First-principles data

Formula  Symmetry  System  Functional  Calculated band gap [eV]  observed
cubic barium difluoride  Fm-3m, no. 225  -  GW (G0W0 from PBE)  9.6  band gap = 10.5 eV
Hf2Ge  I4/mcm, no. 140  biaxially strained by +1.5% in the (001) plane, cell otherwise fixed  PW91  0.0  unstrained Hf2Ge (I4/mcm): band gap = 0 eV (metallic, no gap)
ordered Mg0.5Zn0.5O  P-6m2, no. 187  -1% biaxial strain parallel to (0001)  GW (G0W0 from PBE)  3.1  Mg0.5Zn0.5O (alloy): band gap = 4.5 eV (film, metastable solid solution)
aluminium arsenide (AlAs)  -  -  r2SCANh  2.3  band gap = 2.16 eV (cubic, indirect)
CdI2-type palladium ditelluride  -  biaxially strained by +1.6% in the (0001) plane, cell otherwise fixed  DFT (PBEsol)  0.0  unstrained PdTe2 (P-3m1): band gap = 0 eV (a metal, no gap)
hieratite (potassium silicofluoride)  -  -  mBJ  11.9  optical gap = 9.6 eV (powder, 7.3 K, exciton peak in synchrotron VUV luminescence excitation spectrum)
γ-copper monochloride  -  -  DFT (PBEsol)  0.5  band gap = 3.4 eV
FeSi-type RuSi  P213  -  HSE06 hybrid DFT  0.8  band gap = 0.26 eV (electrical transport)